Computed values

GGA-PBE gives orthorhombic TaVO4 (Cmmm, #65) (ε_[001] = -1.2%, uniaxial) a total magnetic moment per atom of 0.33 Bohr magnetons per atom.

MACE-MPA-0 (machine-learned potential) gives orthorhombic Sn2CaSrO6 (Pmma, #51) (Pmma configuration, 67% heteroatomic pairs) a highest zone-center phonon frequency of the computed cell of 702.6 cm-1 and a ΔE vs. Imm2 order of 4.643 meV per atom.

In experiments on Sc2SiO5 (C2/c), the density is 3.49 g/cm³. GGA-PBEsol gives orthorhombic scandium oxyorthosilicate (Cmc2_1, #36) a density of 3.628 g/cc, a mean NN distance of 1.847 angstrom, an a-axis length of 3.724 angstrom, a unit-cell parameter b of 9.884 angstrom, a c-axis lattice parameter of 9.847 angstrom and a mean Si-site bond distance (CN = 6) of 1.835 angstrom.

Experiment gives Nb2SrLi2O7 (Cmcm) a volume of 11.74 Å³/atom (diffraction). PET-OMat-S (machine-learned potential) predicts that Ruddlesden–Popper Nb2SrLi2O7 (Cmcm, #63) has a mean atomic volume of 12.2 Å3/atom.

GGA-PBEsol predicts that rhombohedral Ni3Fe2 (R-3m, #166) ((0001)-plane biaxial strain: +1.5%) has an a-axis length of 2.504 angstrom, a c-axis lattice parameter of 30.23 angstrom, a density of 8.736 g/cc, a mean NN distance of 2.455 angstrom, a shortest Ni–neighbor distance in the first coordination shell of 2.451 angstrom and a longest Ni bond length in the first coordination shell of 2.504 angstrom.

GGA-PBE gives hexagonal CuBa2S3 (P-6, #174) (at 6 GPa) (remark: doubtful: the average over energy may be far from the value at the Fermi level itself, and can even change the other way) a DOS within ~0.2 eV of E_F of 0.700 states/eV per atom and a near-E_F spin polarization of -26.14 %.

PBE+D3(BJ) gives CaMgCl4 (C2/m) (+1% uniaxial strain along [010]) a calculated band gap of 5.03 eV.

GGA-PBEsol predicts that tetragonal Ga4NPAs2 (I-4, #82) has a calculated band gap of 0.42 eV.

r²SCAN predicts that hexagonal ReMoW2S8 (P-6m2, #187) (under +4.5% shear between [1-100] and [0001]) has a calculated band gap of 0.00 eV.

GGA-PBE gives orthorhombic WTa (Cmmm, #65) (remark: without LO-TO splitting) a highest optical phonon frequency at Γ of 191 cm-1.

GGA-PBEsol predicts that rhombohedral Al5PAs4 (R3m, #160) ((0001)-plane biaxial strain: +0.5%) (remark: without LO-TO splitting) has a highest optical phonon frequency at Γ of 432 cm-1.

GGA-PBE predicts that trigonal AlYN2 (P3m1, #156) has a hole eff. mass (directional harmonic avg.) of 1.653 m0.